DFT results

CrFe2GaGe2 (Cmmm) was studied in r²SCAN, where its site magnetic moment (max.) equals 2.26 Bohr magnetons, its spontaneous magnetization equals 0.79 T, its unsigned degree of spin polarisation at E_F equals 38 % and its ferromagnetic stabilization energy relative to the lowest competing magnetic order equals 12.5 meV per magnetic atom.

RbSrBi (Pnma) was studied in HSE, where its calculated direct gap E_g^dir equals 1.20 eV.

Ca5Ni9Si4 (R-3m) was studied in r²SCAN, where its E_form equals -0.5 eV/atom.

Within r²SCAN, NaB2F7 (Pc) is found to have an E_form of -3.1 eV/atom.

LiCrTe2 (Fd-3m) was studied in r²SCAN, where its volume equals 24 Å³ per atom.

Within r²SCAN, AcCoO3 (R-3c) is found to have a site magnetic moment (max.) of 2.83 Bohr magnetons, a spontaneous magnetization of 0.39 T, an unsigned degree of spin polarisation at E_F of 37 % and a ferromagnetic stabilization energy relative to the lowest competing magnetic order of 169.5 meV per magnetic atom.

LaYH4Cl2 (Pm) was studied in r2SCAN+rVV10, where its magnetization M equals 0.0 μB per atom.

Within HSE, PbBrF (P4/nmm) is found to have a magnetization M of 0.0 μB per atom.

Within r²SCAN, HF (Cmc21) is found to have a volume of 9 Å³ per atom.

Within r²SCAN, WSi2N4 (P-6m2) is found to have an E_form of -1.1 eV/atom.

MnFe2SiN4 (C2) was studied in r²SCAN, where its site magnetic moment (max.) equals 3.58 Bohr magnetons and its spontaneous magnetization equals 0.00 T.

Experiment gives CsAgCl2 (Cmcm) an optical gap of 4.17 eV (powder, UV-vis spectrum). tetragonal CsAgCl2 was studied in HSE, where its calculated E_g equals 3.8 eV.

TlSbTe2 (C2/c) was studied in r2SCAN+rVV10, where its magnetization M equals 0.0 μB per atom.

OsSi4As3P (P1) was studied in DD-r2SCANH with spin-orbit coupling, where its DD-r²SCANH direct–fundamental gap difference E_g,dir − E_g equals 0.50 eV.

Within GGA-PBE, MnAlSi (P4/nmm) is found to have a ρ_calc of 4.34 g/cm3, an energy above the convex hull of competing phases of 88 meV per atom, an energy of cohesion of 4.27 eV/atom and a DOS(E_F) of 0.50 per eV per atom.

Within r2SCAN+rVV10, Th2TeBr2 (R-3m) is found to have a volume of 30 Å³ per atom.

Cs2PdBi2 (Cmcm) was studied in r2SCAN+rVV10, where its ρ_calc equals 6.78 g/cm3, its energy above the convex hull of competing phases equals 135 meV per atom, its energy of cohesion equals 2.59 eV/atom and its DOS(E_F) equals 0.81 per eV per atom.

YMnNi (Pnma) was studied in r²SCAN, where its magnetization M equals 1.3 μB per atom.

Measurements on BaI2 (Pnma) find a density of 5.1 g/cm³ (298 K) and a cohesive energy of 236.3 kcal/mol, or 3.416 eV per atom. Within GGA-PBE, orthorhombic BaI2 (Pnma) is found to have a ρ_calc of 4.92 g/cm3, an energy above the convex hull of competing phases of 9 meV per atom and an energy of cohesion of 3.32 eV/atom.

Within r2SCAN+U, Rb3K2Fe2F9 (C2/c) is found to have a site magnetic moment (max.) of 3.45 Bohr magnetons, a spontaneous magnetization of 0.00 T and a ferromagnetic stabilization energy relative to the lowest competing magnetic order of -29 meV per magnetic atom.

Within HSE, K3MnFeS4 (P1) is found to have a calculated E_g of 2.6 eV.

Within HSEsol, RbLiZn3S4 (I-4m2) is found to have a calculated E_g of 2.4 eV.

Within r²SCAN, Na2Li6PtO6 (R-3) is found to have a ρ_calc of 4.62 g/cm3, an energy above the convex hull of competing phases of 21 meV per atom and an energy of cohesion of 3.99 eV/atom.

half-Heusler VNiSb was studied in r2SCAN+rVV10, where its site magnetic moment (max.) equals 1.88 Bohr magnetons, its spontaneous magnetization equals 0.47 T, its unsigned degree of spin polarisation at E_F equals 100 % and its ferromagnetic stabilization energy relative to the lowest competing magnetic order equals 47 meV per magnetic atom.

Cs3Bi2I6Cl3 (P-3m1) was studied in r²SCAN, where its magnetization M equals 0.0 μB per atom.

Within GGA-PBE, HgSi2S5 (P-4) is found to have a volume of 48 Å³ per atom.

K2SrSnI6 (P21/c) was studied in r²SCAN, where its magnetization M equals 0.0 μB per atom.

Within r²SCAN, Nb5Rh3N (P63/mcm) is found to have a ρ_calc of 9.61 g/cm3, an energy above the convex hull of competing phases of 46 meV per atom, an energy of cohesion of 6.53 eV/atom and a DOS(E_F) of 1.01 per eV per atom.

CsWOF5 (Cm) was studied in r2SCAN+rVV10, where its magnetization M equals 0.0 μB per atom.

Within r2SCAN+rVV10, PbF3 (Cmme) is found to have a Pb s character of the valence band edge of 35 %.

Within r²SCAN, Nb2MoO8 (Cm) (nonmagnetic calculation) is found to have a volume of 14 Å³ per atom.

KBaSb (Pnma) was studied in r²SCAN, where its E_form equals -1.0 eV/atom.